DFT results

Within RPBE, MnVP(001) [P4/nmm, #129] is found to have an E_ad of N using RPBE of 0.39 eV.
Within r2SCAN+rVV10, Li2MgSnSe4 [Aem2] is found to have a shear modulus of elasticity of 14 GPa and an E of 36 GPa.
Within DFT (r2SCAN), V₈Ta₆Ge₃C₁₀As₃ [Pm, #6] (remark: the magnetic order is undecided) is found to have a magnetic moment per atom of 0.03 μB/atom.
tetragonal strontium titanium trioxide was studied in DD-r2SCANH with spin-orbit coupling, where its calculated band gap equals 3.78 eV. Experiment gives it a band gap of 3.22 eV (perovskite, single crystal, 8 K, photoluminescence).
Within r2SCAN+rVV10, Zr₅N₆F₂ [R3̄m, #166] is found to have a V/N of 12.0 Å3/atom.
Within r2SCAN+rVV10, Sn₂GeO₆ [P2₁/c, #14] is found to have a crystal density of 6.84 g cm⁻³, a formation energy ΔE_cp relative to the most competing phases of 40 meV per atom and an energy of cohesion of 4.98 eV/atom.
Within r2SCAN+U+rVV10, the (310) surface of CuSe2O5 [C2/c] is found to have a surface energy σ of 0.36 J/m2.
Within r2SCAN+rVV10, Ga₂In₁₂MnMgLiAs₁₆ [C2, #5] is found to have a V/N of 26.3 Å3/atom.